Simulation summary

HSE06 predicts that SnRhTe (space group P2₁/c) has a calculated band gap Eg of 0.54 eV.
HSE06 predicts that Sn₄Co (space group P4/nbm) (under biaxial strain of +0.5% in the (001) plane) has a calculated band gap Eg of 0.00 eV.
SOGGA predicts that ZnCuAgGeTe₄ (space group I4̄) has a calculated band gap Eg of 0.00 eV.
HISS gives CrAl (space group Fd-3m) (+3% biaxial strain in the (110) plane) a calculated band gap Eg of 0.15 eV.
GW (G₀W₀@r²SCAN) gives CuKCs₄O₂Te (space group P4/mmm) a calculated band gap Eg of 1.78 eV.
vdW-DF2 gives FeIn2S4 (space group I-4) a calculated band gap Eg of 0.00 eV. As measured, FeIn2S4 (alloy, Fd-3m) has a band gap of 1.46 eV (20 K, optical transmission).
WC predicts that SrCaMg4O6 (space group C2/m) (+1.5% biaxial strain in the (001) plane) has a calculated band gap Eg of 3.17 eV.
mBJ predicts that AlBiO3 (space group C2/m) has a calculated band gap Eg of 3.57 eV.
HSE06 gives CaNiO2 (space group P4/mmm) (remark: doubtful) a calculated band gap Eg of 1.58 eV.
r²SCAN predicts that SnSc₄C₂Se (space group P6̄m2) has a calculated band gap Eg of 0.00 eV.
r²SCAN+rVV10 predicts that Al₆NiIrRu₄ (space group P4mm) has a calculated band gap Eg of 0.00 eV.
PBEsol predicts that Al₂Au₂Ba (space group P4/nmm) has a calculated band gap Eg of 0.00 eV.
MS0 gives Nb₂FeS₆ (space group Cm) a calculated band gap Eg of 1.30 eV.
LDA (VWN) gives MgGeIn2O5 (space group P3m1) (on the lattice of CdGeIn2O5) a calculated band gap Eg of 0.74 eV.
v2-sregTM predicts that Pd3SeS5 (space group R3) (-1% biaxial strain in the (0001) plane) has a calculated band gap Eg of 0.00 eV.
PBEsol gives tungsten diarsenide (WAs₂) (space group Cmc2₁) a calculated band gap Eg of 0.00 eV.
HSEsol gives ZnLiNaO₂ (space group P3m1) (ε_[0001] = -3.6%, uniaxial) a calculated band gap Eg of 3.33 eV.
LDA+SOC predicts that Cu₅Sc (space group F4̄3m) has a calculated band gap Eg of 0.00 eV.
r²SCAN gives IrOs₅ (space group Amm2) a calculated band gap Eg of 0.00 eV.
r²SCAN+SOC gives trititanium aluminide (Ti₃Al) (space group Pm3̄n) a calculated band gap Eg of 0.00 eV. As measured, Ti3Al (P63/mmc) has a band gap of 0 eV (metallic, no gap).
r²SCAN predicts that NiCs₂Te₂ (space group C2/m) has a calculated band gap Eg of 0.81 eV.
GW (G₀W₀@r²SCAN) gives Be₃Cd₂S₃Se₂ (space group Imm2) a calculated band gap Eg of 3.00 eV.
PBEsol predicts that Ga₄InPSb₄ (space group I4̄) has a calculated band gap Eg of 0.15 eV.
LDA gives BeCd3Te4 (space group I-42m) a calculated band gap Eg of 0.99 eV.
PBEsol predicts that Sn₆CoPd (space group R3̄) has a calculated band gap Eg of 0.00 eV.
r²SCAN-L gives PtTi4Al5 (space group P4/m) (+1.2% uniaxial strain along [001]) a calculated band gap Eg of 0.00 eV.
PBEsol gives Pb₇SSe₅Te (space group R3m) (ε_[0001] = -1.5%, uniaxial) (remark: doubtful: the gap is so narrow that the bands may be crossed or inverted) a calculated band gap Eg of 0.13 eV.
HSE06 gives Cd₂SnPb₃Te₆ (space group P3̄m1) (P3̄m1 configuration, 17% heteroatomic pairs) a calculated band gap Eg of 0.34 eV.
revTPSS predicts that NiPtHf₂Si₄ (space group Pm) (under biaxial strain of -0.75% in the (001) plane) has a calculated band gap Eg of 0.00 eV.
GW (G₀W₀@r²SCAN) gives ZnTiF6 (space group Fm-3m) (at 16 GPa) a calculated band gap Eg of 8.46 eV.
r²SCAN+rVV10 gives Ti4V2Ge5 (space group Ibam) a calculated band gap Eg of 0.00 eV.
HSEsol gives Fe₂Sr₃O₄I₂ (space group I4/mmm) (remark: doubtful: the run may have ended in a false, metastable or unconverged electronic or spin state) a calculated band gap Eg of 0.00 eV.